Calculated properties

| Formula | Space group | measured | Functional | Result |
|---|---|---|---|---|
| cubic Be<sub>4</sub>TeSe<sub>3</sub> | P-43m | - | PBE | formation energy -0.7 eV/atom |
| monoclinic InTe | C2/m | InTe (Fm-3m): volume = 29.22 Å³/atom (diffraction) | PBE+D3(BJ) | volume 31 A^3/atom |
| Sr2TiN2I2 | I4/mmm | - | PBE | volume 26 A^3/atom |
| rhombohedral RhSbCo<sub>2</sub>O<sub>6</sub> | R3 | - | PBE+U | highest spin magnetic moment among all atomic sites 2.690 μ_B |